GGA-PBEsol run on Ta4Si3Ge (Pmmm) (remark: without LO-TO splitting) finished: highest phonon wavenumber at q = 0 (without LO–TO splitting) = 404 cm-1
PBE+D3(BJ) run on ordered In0.5Ga0.5Se (R3m) (remark: without LO-TO splitting) finished: highest phonon wavenumber at q = 0 (without LO–TO splitting) = 263 cm-1
MACE-MPA-0 (machine-learned potential) run on tungsten diboride (WB2) (P6/mmm), keeping the MgB2 lattice (remark: without LO-TO splitting) finished: highest phonon wavenumber at q = 0 (without LO–TO splitting) = 795 cm-1
GGA-PBEsol run on alpha-elemental tin (Fd-3m) (remark: without LO-TO splitting) finished: highest phonon wavenumber at q = 0 (without LO–TO splitting) = 183 cm-1 [observed: Sn (alpha-Sn, diamond structure, Fd-3m): highest zone-centre phonon 197 cm⁻¹ (film, Raman spectroscopy)]
GGA-PBE run on TaMo (Pm-3m), (111)-plane biaxial strain: +1.5%, cell clamped out of plane (remark: without LO-TO splitting) finished: highest phonon wavenumber at q = 0 (without LO–TO splitting) = 211 cm-1
GGA-PBEsol run on Cd2ZnTe3 (Imm2), +1.5% uniaxial strain along [001], other dimensions held (remark: without LO-TO splitting) finished: highest phonon wavenumber at q = 0 (without LO–TO splitting) = 171 cm-1
PET-OMAD-S+D3(BJ) (machine-learned potential) run on MoSTe (R3m), pressurized to 1 GPa (remark: without LO-TO splitting) finished: highest phonon wavenumber at q = 0 (without LO–TO splitting) = 427 cm-1
SevenNet-l3i5+D3(BJ) (machine-learned potential) run on HfSnS4 (P2/m), +3% biaxial strain in the (100) plane, other dimensions held (remark: without LO-TO splitting) finished: highest phonon wavenumber at q = 0 (without LO–TO splitting) = 307 cm-1
r²SCAN run on KZnP (P63/mmc), +1% biaxial strain in the (0001) plane (remark: without LO-TO splitting) finished: highest phonon wavenumber at q = 0 (without LO–TO splitting) = 313 cm-1
GGA-PBEsol run on ordered Ga0.5Al0.5Sb (R3m), -2.4% equibiaxial strain in (0001) (remark: without LO-TO splitting) finished: highest phonon wavenumber at q = 0 (without LO–TO splitting) = 327 cm-1
PET-MAD-S 1.6 (machine-learned potential) run on ZrTi2N3 (I4/mmm), +2% equibiaxial strain in (001) (remark: without LO-TO splitting) finished: highest phonon wavenumber at q = 0 (without LO–TO splitting) = 581 cm-1
PET-OMAD-S (machine-learned potential) run on Nb2Zr3N5 (R-3m) (remark: without LO-TO splitting) finished: highest phonon wavenumber at q = 0 (without LO–TO splitting) = 551 cm-1
optB88-vdW run on ZB gallium monoarsenide (remark: without LO-TO splitting) finished: highest phonon wavenumber at q = 0 (without LO–TO splitting) = 249 cm-1 [observed: highest zone-centre phonon 267.5 cm⁻¹ (zone-centre TO phonon)]
MACE-MPA-0 (machine-learned potential) run on α-molybdenum diboride (remark: without LO-TO splitting) finished: highest phonon wavenumber at q = 0 (without LO–TO splitting) = 768 cm-1
r²SCAN run on zinc telluride (ZnTe) (P6_422) (remark: without LO-TO splitting) finished: highest phonon wavenumber at q = 0 (without LO–TO splitting) = 190 cm-1 [observed: ZnTe (zinc blende, F-43m): highest zone-centre phonon 177 cm⁻¹ (single crystal, 300 K, off-resonance Raman)]
SCAN run on InScN2 (P4/mmm) (remark: without LO-TO splitting) finished: highest phonon wavenumber at q = 0 (without LO–TO splitting) = 538 cm-1
SevenNet-0 (machine-learned potential) run on ordered Mg0.375Cd0.5Hg0.125Se (Pm) (remark: without LO-TO splitting) finished: highest phonon wavenumber at q = 0 (without LO–TO splitting) = 263 cm-1
GGA-PBE run on Mg2TlGa (F-43m) (remark: without LO-TO splitting) finished: highest phonon wavenumber at q = 0 (without LO–TO splitting) = 182 cm-1
GGA-PBE run on wurtzite aluminium arsenide (P6_3mc) (remark: without LO-TO splitting) finished: highest phonon wavenumber at q = 0 (without LO–TO splitting) = 349 cm-1 [observed: AlAs (zinc blende, F-43m): highest zone-centre phonon 363 cm⁻¹ (Raman)]
SevenNet-l3i5+D3(BJ) (machine-learned potential) run on K4SbTaO6 (P3), -3% uniaxial deformation along [0001] (remark: without LO-TO splitting) finished: highest phonon wavenumber at q = 0 (without LO–TO splitting) = 786 cm-1
PBE+D3(BJ) run on 1T-hafnium(IV) sulfide (P-3m1), +3% equibiaxial strain in (0001) (remark: without LO-TO splitting) finished: highest phonon wavenumber at q = 0 (without LO–TO splitting) = 318 cm-1 [observed: unstrained HfS2 (P-3m1): highest zone-centre phonon 336 cm⁻¹ (single crystal, Raman scattering)]
PW91 run on ordered Ti0.5Zr0.5O2 (Cmmm) (remark: without LO-TO splitting) finished: highest phonon wavenumber at q = 0 (without LO–TO splitting) = 770 cm-1 [observed: Ti0.5Zr0.5O2 (alloy, Pbcn): highest zone-centre phonon 799 cm⁻¹ (Raman spectroscopy)]
GGA-PBE run on ZrVSi2 (R-3m) (remark: without LO-TO splitting) finished: highest phonon wavenumber at q = 0 (without LO–TO splitting) = 388 cm-1
MACE-MPA-0 (machine-learned potential) run on ordered Mg0.5Cd0.5Al2O4 (F-43m) (remark: without LO-TO splitting) finished: highest phonon wavenumber at q = 0 (without LO–TO splitting) = 791 cm-1
GGA-PBE run on Li2AgSb (Cmcm), +1.6% biaxial strain in the (001) plane (remark: without LO-TO splitting) finished: highest phonon wavenumber at q = 0 (without LO–TO splitting) = 332 cm-1
r²SCAN run on H2CdO2, sheet, +1% biaxial strain in its plane (remark: without LO-TO splitting) finished: highest phonon wavenumber at q = 0 (without LO–TO splitting) = 3855 cm-1
PET-MAD-S 1.6 (machine-learned potential) run on SeMoO6 (P4/mmm) (remark: without LO-TO splitting) finished: highest phonon wavenumber at q = 0 (without LO–TO splitting) = 802 cm-1
PET-OMAD-S (machine-learned potential) run on VW3 (Cmmm), (010)-plane biaxial strain: +2.4%, cell clamped out of plane (remark: without LO-TO splitting) finished: highest phonon wavenumber at q = 0 (without LO–TO splitting) = 242 cm-1
MACE-MPA-0 (machine-learned potential) run on platinum diphosphide (PtP2) (C2/c) (remark: without LO-TO splitting) finished: highest phonon wavenumber at q = 0 (without LO–TO splitting) = 461 cm-1
r²SCAN run on Sc2InAlO6 (R3), at 2 GPa (remark: without LO-TO splitting) finished: highest phonon wavenumber at q = 0 (without LO–TO splitting) = 671 cm-1
CHGNet 0.3.0 (machine-learned potential) run on ordered Cs0.25K0.75Cl (Pm-3m), (001)-plane biaxial strain: +1.6%, cell clamped out of plane (remark: without LO-TO splitting) finished: highest phonon wavenumber at q = 0 (without LO–TO splitting) = 159 cm-1
revPBE run on ordered Hf0.25Zr0.75S2 (P-4m2) (remark: without LO-TO splitting) finished: highest phonon wavenumber at q = 0 (without LO–TO splitting) = 360 cm-1